Computed values

Crystal, Space group, System, Method, Remark, Result, observed
RbRh2P2, I4/mmm, -, DFT (PBEsol), -, electron-phonon resistivity at 300 K along the direction of highest conductivity 13.76 micro-ohm cm; ratio of the largest to the smallest principal resistivity 10.45; electron-phonon resistivity at 77 K in the Ziman approximation 2.44 micro-ohm cm; temperature coefficient of resistivity (TCR) due to electron-phonon scattering at 300 K 0.39 % per K; electron mean free time in the Drude model at 300 K 20.9 fs; Drude plasma frequency ω_p from PBEsol 3.45 eV, -
RaAgO2, P4/mmm, -, PBEsol with the coupling to phonons, -, electronic specific heat coefficient γ 2.50 mJ/(mol K²), -
alumotantite (AlTaO4), -, -, "r2SCAN, of the electrons alone, at long wavelengths", -, refractive index n 2.120; refractive index anisotropy (Δn) 0.115, -
Lu3GaZr2F20, P1, -, r2SCAN meta-GGA, -, magnetization M 0.00 μB/atom, -
CsCaH3, P6_3/mmc, -, r2SCAN meta-GGA, -, magnetization M 0.00 μB/atom, -
CsGaI4, I222, -, r2SCAN+rVV10, -, ρ_calc 4.11 g/cm³; decomposition energy (negative if stable) 28 meV per atom; E_coh 2.62 eV/atom, -
Ni4Ge3P9, P1, NSP calculation, r2SCAN meta-GGA, -, E_coh 4.09 eV/atom; N(E_F) 0.35 per eV per atom, -
ScSiB3O8, P2_1/c, -, r2SCAN meta-GGA, -, formation energy per atom -2.89 eV/atom, -
Ca2Al3Si4, Cmc2_1, -, r2SCAN meta-GGA, -, α_sol (flat surface) 34 %; localised surface plasmon Q factor (−ε_1/ε_2) for 633 nm light 0.15; reflectance at 633 nm 64 %; luminous transmittance in daylight (10 nm film) 13 %; polarization-dependent reflectance difference (633 nm) 11 points; second-largest principal plasma energy ħω_p as a fraction of the largest 0.87, -
NaBH4, P4_2/nmc, gap: G0W0, "the Bethe-Salpeter equation (on r2SCAN's bands, from G0W0's gap)", -, calculated first bright exciton energy (based on the G0W0 gap) 8.71 eV, -
Na2HgI4, I-42m, -, r2SCAN+rVV10, -, formation energy per atom -0.91 eV/atom, -
LaZnSn, P-6m2, -, r2SCAN meta-GGA, -, room-temperature resistivity 113.2 micro-ohm cm, -
PdSbPo, R3, -, r2SCAN with spin-orbit coupling, -, mean spin-splitting energy ⟨ΔE⟩ at E_F (r²SCAN) 108 meV, -
HfTaAlC, P-6m2, -, r2SCAN meta-GGA, -, formation energy per atom -0.69 eV/atom, -
BeP2O6, I-42m, -, r2SCAN+rVV10, -, mean atomic volume 15.1 Å³/atom, BeP2O6 (P21/c): volume 11.51 Å³/atom (diffraction)
Hg2As3I, C2/c, -, r2SCAN+rVV10, without LO-TO splitting, ω_max(Γ) 260 cm-1, -